Calculated properties

Crystal  Symmetry  Case  Theory  Remark  Result  experiment
delafossite LaCuO₂  -  under 4 GPa pressure  PBEsol  -  lowest optical phonon at the zone centre (negative if imaginary) 114.7 cm⁻¹  -
zinc silicon nitride  P3m1  under 3 GPa pressure  GW (G0W0 from PBE)  -  computed smallest direct gap 2.080 eV  -
Nb₃W₃Al₂  R32  -  PET-OMAD-S (machine-learned potential)  -  lowest optical phonon at the zone centre (negative if imaginary) 89.93 cm⁻¹  -
rutile ruthenia  -  uniaxially strained by +0.75% along [110]  r2SCAN  -  density of states within about 0.2 eV of the Fermi level 0.496 states/eV per atom; Drude plasma energy (mean over directions) 3.440 eV; resistivity times mean free path, ρλ (mean over directions) 13.79 10⁻¹⁶ Ω m²; energy relative to the unstrained cell 0.827 meV/atom; uniaxial stress, positive in tension 3.403 GPa  unstrained RuO2 (P42/mnm): plasma energy 5.22 eV (Drude term of Drude-Lorentz fit, bulk)
argutite (germanium(IV) oxide)  -  -  r2SCAN  -  volume 9 Å³/atom  volume 9.22 Å³/atom (diffraction)
rock-salt potassium hydride  -  -  LDA  -  volume 20 Å³/atom  volume 23.15 Å³/atom (diffraction)
BaMg₄  I4/mmm  -  PBEsol  -  density 2.513 g/cm³; mean distance to the nearest neighbour 3.165 Å; lattice constant a 4.770 Å; lattice constant c 13.62 Å; mean distance from the Mg site to its first shell of neighbours 3.044 Å  -
wurtzite zinc monoxide  -  (0001)-plane biaxial strain: +3.6%, cell clamped out of plane  PBE+D3(BJ)  -  hole mass (harmonic mean over directions) 0.444 m_e; energy relative to the unstrained cell 28.79 meV/atom; mean in-plane stress, positive in tension 9.881 GPa  unstrained ZnO (wurtzite, P63mc): hole mass 0.59 m_e
NaMgGe  P4/nmm  -  optB88-vdW  doubtful  density of states within about 0.2 eV of the Fermi level 0.472 states/eV per atom  -
RuAgCu₂  P3m1  -  r2SCAN  -  lowest optical phonon at the zone centre (negative if imaginary) 60.35 cm⁻¹  -
AgAu₂  I4/mcm  -  SevenNet-0 (machine-learned potential)  -  volume 19 Å³/atom  -
KO₃Br  R3m  -  LAK  -  volume 17 Å³/atom  volume 16.95 Å³/atom (diffraction)
Ca₄S₃O  Pm3̄m  -  revPBE+D3(BJ)  doubtful: the cell and its end members may not have kept one structure  energy of mixing from CaO and CaS in the Fm-3m structure 177.0 meV/atom  -
ordered PbTe₀.₂₅Se₀.₇₅  Pm3̄m  -  r2SCAN  -  computed band gap 0.5 eV  -
B11 ZrAg  P4/nmm  -  PBEsol  -  density of states within about 0.2 eV of the Fermi level 0.556 states/eV per atom; mean Fermi velocity 5.025 10⁵ m/s; Drude plasma energy (mean over directions) 4.635 eV; Drude plasma energy (in the basal plane) 4.746 eV; Drude plasma energy (along c) 4.402 eV; resistivity times mean free path, ρλ (mean over directions) 12.48 10⁻¹⁶ Ω m²  -
WRuSi  F4̄3m  -  PBEsol  without LO-TO splitting  top optical phonon 319 cm-1  -
Zr2CN  P4/mmm  -  PBE  -  volume 13 Å³/atom  -
Sc₂AlN₃  I4/mmm  uniaxially strained by +3% along [001]  revPBE  -  hole mass (harmonic mean over directions) 0.338 m_e; energy relative to the unstrained cell 7.365 meV/atom; uniaxial stress, positive in tension 7.014 GPa  -
delta-AuSn  -  (112̄0) biaxial strain, ε = +1.6%  r2SCAN  -  density of states within about 0.2 eV of the Fermi level 0.328 states/eV per atom; mean Fermi velocity 11.77 10⁵ m/s; Drude plasma energy (mean over directions) 7.410 eV; resistivity times mean free path, ρλ (mean over directions) 11.16 10⁻¹⁶ Ω m²; energy relative to the unstrained cell 3.565 meV/atom; mean in-plane stress, positive in tension 1.466 GPa  -
SrMg₂N₂  P3̄m1  (0001) biaxial strain, ε = -0.8%  PBEsol  -  mean electron mass 0.20 m_e  -
IrRhPt₂  P3m1  -  r2SCAN  -  energy of formation 0.0 eV/atom  -
calcium dicarbide  I4/mmm  -  PBEsol  -  volume 15 Å³/atom  CaC2 (P-1): volume 16.32 Å³/atom (diffraction)
ferroelectric sodium nitrite  -  -  LDA  -  computed smallest direct gap 2.480 eV  optical gap 3.14 eV (293.15 K, optical absorption edge)
TiVGe₂  P4/mmm  -  PBEsol  without LO-TO splitting  top optical phonon 328 cm-1  -